Calculated properties

formula; space group; case; method; remark; result; experiment
In1 N4 Sc2 Y1; #99; biaxial ε∥ = -2.25%, (001) plane; PBEsol; -; "lattice constant a 3.191 Å; lattice constant c 9.507 Å; density 5.997 g/cm³; mean distance to the nearest neighbour 2.204 Å; shortest distance from Y to its first shell of neighbours 2.272 Å; longest distance from Y to its first shell of neighbours 2.510 Å"; -
Ge1 Si3 Ti4; #10; ε_[100] = +0.75%, uniaxial; PBE; -; "lattice constant a 4.397 Å; lattice constant b 3.650 Å; lattice constant c 7.578 Å; density 4.772 g/cm³; mean distance to the nearest neighbour 2.616 Å; shortest distance from Si to its first shell of neighbours 2.592 Å"; -
Al1 Ga3 Sb4; #156; -; r²SCAN; -; "lattice constant a 4.334 Å; lattice constant c 14.28 Å; density 5.172 g/cm³; mean distance to the nearest neighbour 2.659 Å; shortest distance from Al to its first shell of neighbours 2.661 Å; longest distance from Al to its first shell of neighbours 2.686 Å"; -
Bi1 Sb1 Se1 Te2; #160; -; PBE+D3(BJ); -; "lattice constant a 4.243 Å; lattice constant c 29.51 Å; density 7.197 g/cm³; mean distance to the nearest neighbour 3.018 Å; shortest distance from Bi to its first shell of neighbours 3.045 Å; longest distance from Bi to its first shell of neighbours 3.070 Å"; -
karrooite (magnesium dititanate); -; external pressure of 5 GPa; PBEsol; -; "lattice constant a 3.706 Å; lattice constant b 9.623 Å; lattice constant c 9.868 Å; density 3.775 g/cm³; mean distance to the nearest neighbour 1.875 Å"; "MgTi2O5 (Cmcm): a = 3.745, b = 9.728, c = 9.99 Å (diffraction, on the paper's own axes); MgTi2O5 (Cmcm) at ambient pressure: density = 3.66 g/cm³"
InGaAl2Se6; R3; +2.4% biaxial strain in the (0001) plane; PBE; -; "lattice constant a 6.793 Å; lattice constant c 17.59 Å; density 5.049 g/cm³; mean distance to the nearest neighbour 2.620 Å; shortest distance from Se to its first shell of neighbours 2.588 Å; longest distance from Se to its first shell of neighbours 2.865 Å"; -
As1 Hg2 I1; #160; biaxial ε∥ = +0.8%, (0001) plane; PBEsol; -; "lattice constant a 4.537 Å; lattice constant c 22.75 Å; density 7.406 g/cm³; mean distance to the nearest neighbour 2.682 Å; shortest distance from As to its first shell of neighbours 2.531 Å; longest distance from As to its first shell of neighbours 2.622 Å"; -
gallium phosphide (GaP); #166; biaxial ε∥ = -0.8%, (10-10) plane; PBE; -; "lattice constant a 3.886 Å; lattice constant c 19.14 Å; density 4.031 g/cm³; mean distance to the nearest neighbour 2.300 Å; shortest distance from Ga to its first shell of neighbours 2.392 Å; longest distance from Ga to its first shell of neighbours 2.468 Å"; unstrained GaP (cubic, F-43m): density = 4.138 g/cm³ (300 K)
Fe1 W1; #65; ε_[001] = -2%, uniaxial; PBEsol; -; "lattice constant a 3.164 Å; lattice constant b 4.187 Å; lattice constant c 3.998 Å; density 15.03 g/cm³; mean distance to the nearest neighbour 2.549 Å; shortest distance from Fe to its first shell of neighbours 2.549 Å"; -
B2 Ba2 Hg1 O6; #166; -; r²SCAN; -; "lattice constant a 5.479 Å; lattice constant c 17.90 Å; density 6.344 g/cm³; mean distance to the nearest neighbour 1.732 Å"; -
Al2 La1 O6 Y1; #155; biaxial ε∥ = -2.4%, (0001) plane; PBE; -; "lattice constant a 5.234 Å; lattice constant c 13.16 Å; density 6.029 g/cm³; mean distance to the nearest neighbour 1.975 Å; shortest distance from Al to its first shell of neighbours 1.881 Å; longest distance from Al to its first shell of neighbours 1.900 Å"; -
Al1 In1 O3; #155; -; PBE; -; "lattice constant a 5.240 Å; lattice constant c 13.76 Å; density 5.777 g/cm³; mean distance to the nearest neighbour 1.991 Å; shortest distance from Al to its first shell of neighbours 1.941 Å; longest distance from Al to its first shell of neighbours 2.002 Å"; -
Mo2SSe2Te; P3m1; +1% biaxial strain in the (0001) plane; rev-vdW-DF2; -; "lattice constant a 3.357 Å; lattice constant c 13.01 Å; density 6.663 g/cm³; mean distance to the nearest neighbour 2.542 Å; shortest distance from S to its first shell of neighbours 2.447 Å; longest distance from S to its first shell of neighbours 2.447 Å"; -
Al4 Cu1; #68; -; PBEsol; doubtful: the k-mesh, or the interpolation on it, may be too coarse; "lattice constant a 5.522 Å; lattice constant c 5.516 Å"; -
Cd1 Mn1 S3 Zn1; #44; biaxial ε∥ = -0.75%, (001) plane; PBEsol; -; "lattice constant a 3.840 Å; lattice constant b 3.857 Å; lattice constant c 16.99 Å; density 4.341 g/cm³; mean distance to the nearest neighbour 2.360 Å; shortest distance from Zn to its first shell of neighbours 2.325 Å"; -
Hf1 Si6 Ta1 V1; #3; -; PBEsol; -; "lattice constant a 4.723 Å; lattice constant b 6.566 Å; lattice constant c 4.764 Å; density 7.474 g/cm³; mean distance to the nearest neighbour 2.540 Å; β of the conventional cell 119.5 °"; -